Simulation summary

zinc-blende SiGe in F-43m, cubic, (001)-plane biaxial strain: -1% by PBE0 → theoretical energy band gap 1.63 eV; vs experimental value: Si0.5Ge0.5 (alloy, amorphous): optical gap = 1.43 eV (film, hydrogenated a-Si,Ge:H, about 50 at.% Ge, magnetron sputtered, Tauc plot)
calcite CaCO3 in R-3c, +0.8% biaxial strain in the (0001) plane by GGA-PBEsol → theoretical energy band gap 5.00 eV
2H-silicon carbide in P6_3mc, hexagonal by GGA-PBEsol → theoretical energy band gap 2.12 eV; vs experimental value: band gap = 3.2 eV (2H)
rock-salt calcium selenide, (001)-plane biaxial strain: +1.2% by HSE06 → theoretical energy band gap 3.06 eV; vs experimental value: unstrained CaSe (Fm-3m): band gap = 3.85 eV